{"formula": "rhombohedral Hg3InRb2", "sg": "R-3m", "xc": "r²SCAN", "volume [Å³/atom]": 32.4}
{"formula": "monoclinic LaO6SrTcV", "sg": "Pc", "xc": "r²SCAN", "net moment [μB/atom]": 0.10}
{"formula": "perovskite O3SrV", "xc": "r²SCAN", "volume [Å³/atom]": 11.3, "experiment": "volume 11.35 Å³/atom (diffraction)"}
{"formula": "orthorhombic CuGdSrTe3", "sg": "Cmcm", "xc": "r²SCAN", "net moment [μB/atom]": 0.00}
{"formula": "TlReOCl5", "sg": "Cc", "xc": "r2SCAN+rVV10", "volume [Å³/atom]": 24.0}
{"formula": "tetragonal F6KNaTi", "sg": "P4/nmm", "xc": "PBEsol", "net moment [μB/atom]": 0.00}
{"formula": "monoclinic Na2O3Ru", "sg": "C2/m", "xc": "r²SCAN", "net moment [μB/atom]": 0.00}
{"formula": "hexagonal GaMnNi", "sg": "P-62m", "xc": "r²SCAN", "net moment [μB/atom]": 1.32}
{"formula": "tetragonal NbO4Si", "sg": "I41/amd", "xc": "r²SCAN", "net moment [μB/atom]": 0.00}
{"formula": "Pt2ZrIn", "sg": "P63/mmc", "xc": "the RPA on formation and cohesion (on PBEsol's orbitals)", "remark": "from hcp Zr and fcc In", "formation energy by the RPA [eV per atom]": -0.90}
{"formula": "tetragonal CuSe4SiY", "sg": "I-4", "xc": "r2SCAN+rVV10", "energy of formation [eV/atom]": -0.96}
{"formula": "orthorhombic Li4Mn2P3", "sg": "Imm2", "xc": "r²SCAN", "remark": "the magnetic order is undecided", "largest atomic moment [μB]": 3.84, "magnetisation [T]": 0.00, "size of the spin polarisation at Fermi level [%]": 0.0, "lead of parallel spins over the best other order [meV per magnetic atom]": -1}
{"formula": "monoclinic AlCoO3", "sg": "C2/m", "xc": "r2SCAN+U", "calculated least direct gap [eV]": 2.71}
{"formula": "triclinic Fe3Lu4O12", "sg": "P1", "xc": "r2SCAN+U", "remark": "the magnetic order is undecided", "largest atomic moment [μB]": 4.02, "magnetisation [T]": 0.11, "lead of parallel spins over the best other order [meV per magnetic atom]": -6}
{"formula": "monoclinic FeMgMn2O4", "sg": "Pc", "xc": "r2SCAN+U", "net moment [μB/atom]": 0.00}
{"formula": "orthorhombic Li4Si4Y3", "sg": "Immm", "xc": "PBE", "energy of formation [eV/atom]": -0.58}